Task: estimate the LDA (VWN) result for InAlPAs (P3m1) ((0001) in-plane biaxial strain of -0.5%).
Answer: theoretical Eg^dir 1.056 eV

Q: What does RPBE give for CuTlSe2 (I-42d)?
A: The volume per atom is 29 Å3/atom.
Experimentally, it has a volume of 24.81 Å³/atom (diffraction).

Task: estimate the r2SCAN result for BaFe2HfO6 (R32) (remark: not the ground state).
Answer: maximum atom-resolved spin moment 4.124 μB

Task: estimate the GFN1-xTB (tight binding) result for HfSi5N8 (Pm).
Answer: theoretical Eg^dir 1.830 eV